DFT results

When Fe1 O1 Se1 [P2_1/c] ((100) in-plane biaxial strain of -2.4%) is calculated with HSE06, the average volume per atom is 12 Å^3/atom.

We ran PBEsol on Au1 Sb1 Sn1 [P3m1] and found that its average volume per atom is 24 Å^3/atom.

We ran PBEsol on Ba2 O1 S3 Ti1 [Immm] and found that its average volume per atom is 22 Å^3/atom.

When La2 Os1 Rh1 Si4 [Amm2] (+2% strain applied along the [100] axis) is calculated with PBEsol, the average volume per atom is 19 Å^3/atom.

We ran N12 on O10 P2 Ta1 V1 [P4mm] and found that its average volume per atom is 12 Å^3/atom.

We ran MACE-MPA-0 (machine-learned potential) on Pb2SeS [P4/mmm] (+0.75% biaxial strain in the (001) plane) and found that its average volume per atom is 29 Å^3/atom.

We ran PBEsol on lutetium tantalate [I4_1/amd] and found that its average volume per atom is 14 Å^3/atom. Experiment gives LuTaO4 (P2/c) a volume of 11.92 Å³/atom (diffraction).

When C1 Ge3 Si6 [R3m] is calculated with PBEsol, the average volume per atom is 19 Å^3/atom.

We ran PBEsol on Ti2IrRhCo2Al2 [P-4m2] and found that its average volume per atom is 13 Å^3/atom.

We ran BEEF-vdW on Ge1 Ru1 [P6/mmm] and found that its average volume per atom is 17 Å^3/atom.

We ran HSEsol on Ge1 Ni1 Ru3 Si2 Zr2 [Amm2] and found that its average volume per atom is 15 Å^3/atom.

We ran HSE06 on Pd2AgSn [P4/mmm] and found that its average volume per atom is 17 Å^3/atom.

We ran PBEsol on ordered Sn0.125Ge0.8125Si0.0625 [P3m1] and found that its average volume per atom is 24 Å^3/atom.

When Fe3 Mn3 Pt2 [R-3m] (pressure: 4.5 GPa) is calculated with PBEsol (remark: not the ground state), the average volume per atom is 12 Å^3/atom.

We ran r2SCAN on In3 Pt2 [P-3m1] (-1% strain applied along the [11-20] axis) and found that its average volume per atom is 20 Å^3/atom.

We ran PBEsol on ordered Hf0.75Zr0.25Ru [C2/m] and found that its average volume per atom is 17 Å^3/atom.

When scandium monotelluride [P6_3/mmc] ((0001) in-plane biaxial strain of +1%) is calculated with PBEsol, the average volume per atom is 25 Å^3/atom. Experiment gives unstrained ScTe (P63/mmc) a volume of 24.71 Å³/atom (293 K, diffraction).

When PbHg3SSe3 [P3m1] (-3% biaxial strain in the (0001) plane) is calculated with r2SCAN, the average volume per atom is 30 Å^3/atom.

We ran r2SCAN on chalcopyrite copper aluminum disulfide [I-42d] ((001) in-plane biaxial strain of +0.5%) and found that its average volume per atom is 18 Å^3/atom. As measured, unstrained CuAlS2 (I-42d) has a volume of 18.38 Å³/atom (diffraction).

When Al1 B2 Ga5 N8 [P3m1] (pressure: 3 GPa) is calculated with PBEsol, the average volume per atom is 10 Å^3/atom.

When CH4N2O [P-42_1m] (pressure: 3 GPa) is calculated with rVV10, the average volume per atom is 8 Å^3/atom. Measurements on CH4N2O (P-421m) at ambient pressure find a volume of 9.11 Å³/atom (293 K, diffraction).

We ran PET-OMat-S (machine-learned potential) on Al1 Au5 [P4/mmm] and found that its average volume per atom is 18 Å^3/atom.

We ran MS-B86bl on MgScAl6 [P4/mmm] and found that its average volume per atom is 18 Å^3/atom.

We ran PBEsol+SOC on sulfur [P3_221] and found that its average volume per atom is 25 Å^3/atom. Experiment gives S (Fddd) a volume of 25.32 Å³/atom (diffraction).

When cadmium metaborate [I4/m] (-1.2% strain applied along the [001] axis) is calculated with PBEsol, the average volume per atom is 10 Å^3/atom.

When Nb2 Te9 [C2/c] is calculated with r2SCAN+D3(BJ), the average volume per atom is 33 Å^3/atom.

When Cs4Pb4I3Cl9 [Pm] (+3% biaxial strain in the (100) plane) is calculated with PBEsol, the average volume per atom is 37 Å^3/atom.

When manganese aluminum [Pm-3m] (-0.75% strain applied along the [111] axis) is calculated with LDA, the average volume per atom is 12 Å^3/atom.

When TaW7 [C2/m] (+0.8% uniaxial strain along [100]) is calculated with PBEsol, the average volume per atom is 16 Å^3/atom.

When RuPd3 [Pm-3m] is calculated with MACE-MPA-0 (machine-learned potential), the average volume per atom is 15 Å^3/atom.

We ran HSE06 on In1 Ni2 Pd1 Sb1 [P3m1] ((0001) in-plane biaxial strain of +3%) and found that its average volume per atom is 17 Å^3/atom.

We ran r2SCAN on vanadium monoxide [I-4m2] (remark: doubtful) and found that its average volume per atom is 12 Å^3/atom. When VO (Fm-3m) is measured, the volume is 8.57 Å³/atom (diffraction).